First-principles data

| crystal | space group | case | experiment | method | V/N [Å3/atom] |
|---|---|---|---|---|---|
| AlGa3As4 | Cm, monoclinic | Cm configuration, 46% heteroatomic pairs | - | PET-OMAD-S (machine-learned potential) | 22.8 |
| KNaFe4As4 | Cmmm, orthorhombic | in the ferromagnetic phase | - | GGA-PBE | 18.9 |
| clinopyroxene MgGeO3 | - | 4.5 GPa | MgGeO3 (C2/c) at ambient pressure: volume = 10.88 Å³/atom (293 K, diffraction) | rigid-ion Morse (force field) | 10.9 |
| LiBiO3 | R-3, rhombohedral | - | - | revTPSS | 12.6 |
| Li2NbBiO6 | R-3 | +2.4% biaxial strain in the (0001) plane | - | PET-OMat-S+D3(BJ) (machine-learned potential) | 11.7 |
| Ag2HfMoO6 | R-3, rhombohedral | - | - | GGA-PBE | 12.5 |
| Rb2Te | P63/mmc, hexagonal | 1.5 GPa | - | revPBE+D3(BJ) | 38.1 |
| Hg2SeTe | R3m | +2% biaxial strain in the (10-10) plane | - | GGA-PBEsol | 32.2 |
| Ta2Te5 | I4/mmm, tetragonal | - | - | LDA | 47.2 |
| LiCaAlAs2 | Pmmm, orthorhombic | - | - | GGA-PBE | 26.9 |
| In3GaTe4 | P3m1, trigonal | under biaxial strain of -1% in the (0001) plane | - | r²SCAN+D3(BJ) | 34.0 |
| LaMn2Ge2 | I4/mmm, tetragonal | under biaxial strain of -3% in the (001) plane | - | GGA-PBE | 17.9 |